Formula	Symmetry	Case	Functional	Remark	Result	observed
NiMgO₂	P4/mmm	temperature: 300	Boltzmann equation in PET-OMat, on a structure that the potential relaxed and DFT didn't	without scattering by spins	lattice contribution to the thermal conductivity along b at 300 K (Boltzmann transport, ML interatomic potential) 33.91 W/(m·K); c-axis κ_lat at 300 K from Boltzmann transport with a machine-learned force field 30.75 W/(m·K)	-
Tl2InGaTe4	I-42m	-	r2SCAN+rVV10	-	computed band gap 0.68 eV	Tl2InGaTe4 (alloy, I4/mcm): band gap = 0.88 eV (photocurrent spectrum)
TaC	P6₃/mmc	-	r2SCAN+rVV10, for the best-conducting or the mean polarisation	above a zero of ε1 at 2.85 eV that is too damped to count	energy of the first plasmon for the polarisation of highest conductivity or averaged over polarisations 23.82 eV	-
CaBi	P63/mmc	-	r2SCAN	-	main component Vzz of the bismuth EFG tensor 105.21 10²¹ V/m²; bismuth quadrupole asymmetry parameter 0.00; highest ²⁰⁹Bi NQR frequency 178.9 MHz	-
BaMgTe₂O₆	Pnma	-	a fit to the RPA's screening (on r2SCAN's bands)	-	range-separation parameter μ 1.30 Å⁻¹	-
RuBi₃O₇	P1̄	gap: HSE06, wavelength: 193, thickness: 500	r2SCAN with independent particles and HSE06's gap	-	spread in the absorption edge across light polarizations 0.22 eV; linear absorption coefficient at a wavelength of 193 nm 96.43 per μm; maximum theoretical power conversion efficiency (PCE) of a solar absorber layer 500 nm thick 25.1 %; high-frequency dielectric constant ε∞ in the independent-particle approximation 8.37	-
VTiZnLiN₄	I4̄	-	r2SCAN	-	computed band gap 1.86 eV	-
Pt2Te3	R-3m	(0001) surface	r2SCAN+rVV10	-	surface formation energy 0.25 J m⁻²	-
Be₁₀Mn₄SrAs₁₀	C2/m	temperature: 300	r2SCAN	without scattering by spins	lattice contribution to the thermal conductivity at 300 K, maximized over direction (Boltzmann equation, r2SCAN functional) 2.17 W/(m·K); direction-averaged phonon thermal conductivity of the isotopically pure crystal at 300 K from the Boltzmann transport equation with r2SCAN 1.93 W/(m·K); κL along a at 300 K (BTE, r2SCAN) 2.16 W/(m·K); κph(300 K) parallel to b from the Peierls–Boltzmann equation at the r²SCAN level 1.98 W/(m·K); lattice thermal conductivity along the c axis at 300 K (BTE, r2SCAN) 1.64 W/(m·K)	-
KTe₂O₆	R3̄m	-	r2SCAN	-	calculated density 4.69 g/cc; energy relative to the most stable decomposition products 16 meV per atom; cohesive energy 3.74 eV per atom	-
CdPbCs₂Br₃Cl₃	R3	-	r2SCAN	-	ion-clamped dielectric constant (r²SCAN) 3.59	-
TaAu₂CuTe₄	P3₁	-	AMSET without the carriers' screening of phonons (r2SCAN's bands fitted to HSE06's, with spin-orbit coupling)	-	ratio of POP to total scattering rate for electrons in the pristine crystal at T = 600 K 81 %; AMSET peak σS² along the most favourable axis divided by σS² along the least favourable axis at equal n-type doping and 600 K 1.2; AMSET-calculated best-axis power factor (PF) at 600 K, maximized over electron concentration 6.3 μW/(cm K²); electron conductivity σn at 600 K (10¹⁹ electrons/cm³, AMSET) 4 S/cm; AMSET carrier mobility at an n-type doping level of 10¹⁹ cm⁻³ and T = 600 K 3 cm²/(V s)	-
ZnSiCO	R3m	-	HSE06	-	electron complexity factor (HSE06) 1.1; HSE06 electron effective mass along the lightest direction 0.22 m₀; largest principal electron effective mass (HSE06) 0.42 m₀; assured Fermi surface complexity factor for electrons from HSE06 1.1; assured conduction-band density of states effective mass at the HSE06 level 0.33 m₀; HSE06 minimum same-k energy spacing from the lowest conduction band to the next near the conduction band minimum (up to 5 eV) 4.94 eV	-
AlPtNb₄Ta₂	Pmmm	(001) surface plane	r2SCAN	-	surface formation energy 2.48 J m⁻²	-
SnGa₄Zn₆Rb₄Sb₁₂	I4̄3m	temperature: 300	Boltzmann equation in PET-MAD, on a structure that the potential relaxed and DFT didn't	-	average κL at 300 K (MLIP, BTE) 1.77 W/(m·K); κL along the highest-κL direction (BTE, MLIP, 300 K) 1.77 W/(m·K); lattice thermal conductivity along the least conductive direction at 300 K (BTE, machine-learned potential) 1.77 W/(m·K); κL,max/κL,min at 300 K (MLIP, BTE) 1.00; MLIP-BTE average κ_lat at 300 K with no isotope scattering 1.78 W/(m·K); phonon ⟨Γ/ω⟩ at 300 K (MLIP, BTE) 1.42 %	-
BaNi3P7	Imm2	-	r2SCAN	-	maximum phonon frequency ω_max at the Gamma point (no NAC) 491 1/cm; min. optical phonon freq. 44 1/cm; Ba vibrational wavenumber (in phase with its own images) 49 1/cm	-